Simulation summary

formula  space group  system  method  volume [Å³/atom]  measured
Ti4InC2P  P-6m2  -  r2SCAN meta-GGA  14  -
rhombohedral GaO6Sc3  R-3  -  SevenNet-l3i5+D3(BJ) (machine-learned potential)  11  -
monoclinic Cd2MgSe2Te  Cm  -  PET-OMat-S (machine-learned potential)  31  -
LiNbO3-type GeO3Zn  R3c  -  rigid-ion Morse (force field)  9  -
monoclinic Mo2SSe2Te3W  Cm  -  r2SCAN+rVV10  23  -
orthorhombic Ag2AlCa2  Immm  -  HSE06 hybrid DFT  25  -
InAlAsSb  Pmm2  +2.4% uniaxial strain along [010]  MACE-MPA-0 (machine-learned potential)  29  -
MgCdO2  R3m  at 4 GPa  PET-OMAD-S (machine-learned potential)  13  -
hexagonal HfN2Nb  P-6m2  3:3 superlattice  rVV10  12  -
monoclinic PtSe3TaTe  Cm  -2.4% (100) biaxial strain  rVV10  24  -
Cd6TeS4Se  Cm  -  DFT (PBEsol)  27  -
cubic AsAuBa2  Fm-3m  -  HSE06 hybrid DFT  32  -
CsGaSe2  C2/c  -  DFT-LDA  32  -
orthorhombic Nb2PdSi2  Immm  -  r2SCAN+SOC  15  -
monoclinic Al3Cu  C2/c  -  EAM (force field)  16  -
trigonal LuS3Sc2  P-3m1  -  r2SCAN meta-GGA  18  -
rhombohedral Cl2SSr2  R-3m  -  PET-OMAD-S+D3(BJ) (machine-learned potential)  27  -
orthorhombic AgHfPd3Zr  Imm2  -  OFR2  17  -
high-temperature tetragonal NbO5P  -  +0.8% (100) biaxial strain  r2SCAN+D3(BJ)-ATM  12  unstrained NbO5P (P4/n): volume 11.97 Å³/atom (298 K, diffraction)
rhombohedral AlAs3PSb3  R3m  -  DFT-LDA  28  -
monoclinic Al2As2GaInSb2  Pm  -  HISS  27  -
orthorhombic InO4RhZn  Imma  -  r2SCAN+rVV10  12  -
orthorhombic CGe5Si2  Cmm2  -  GFN1-xTB (tight binding)  20  -
tetragonal Ge2HfMo2Zr  I4mm  -  r2SCAN meta-GGA  18  -
SrBeSbH  P3m1  -3% uniaxial strain along [0001]  r2SCAN meta-GGA  19  -
B2 LiPd  -  +1% (111) biaxial strain  DFT-LDA  12  unstrained LiPd (Pm-3m): volume 13.19 Å³/atom (diffraction)
trigonal AsGa3Sb2  P3m1  at p = 6 GPa  HISS+SOC  24  -
triclinic Cd2Hg4S3Se3  P1  -  Stillinger-Weber (force field)  26  -
orthorhombic AsMgPSi  I212121  -  r2SCAN meta-GGA  22  -
hexagonal GaTi2  P-62m  -  DFT-LDA  16  GaTi2 (P63/mmc): volume 16.15 Å³/atom (diffraction)
orthorhombic O4SrY2  Cmcm  -  PET-OMAD-S+D3(BJ) (machine-learned potential)  14  O4SrY2 (Pnma): volume 14.58 Å³/atom (diffraction)
ScIr2Ga  Fm-3m  -2% biaxial strain in the (110) plane  r2SCAN meta-GGA  15  -